formula  symmetry  experimental value  functional  remark  result
Y₂Ir₂Zn  Immm, #71  -  HSE06  doubtful: it includes the strain energy of another functional's geometry  formation enthalpy -0.9 eV/atom
Na2AgAs  Cmcm  Na2AgAs (C2221): volume = 22.60 Å³/atom (diffraction)  PET-OMAD-S+D3(BJ) (machine-learned potential)  -  volume 21 A^3/atom
Zr4AgAl3  I4/mmm  -  LDA  -  formation enthalpy -0.4 eV/atom
ScPdAg₄  F4̄3m, #216  -  PBEsol  -  ħω_p (directional average) 4.646 eV; bulk resistivity × MFP, directional mean 11.73 10⁻¹⁶ Ω m²; VRH Poisson's ratio 0.361; polycrystalline longitudinal sound velocity 4.283 km s⁻¹; transverse elastic wave velocity in the polycrystal 1.997 km s⁻¹; Debye temperature from elastic wave velocities 257.7 K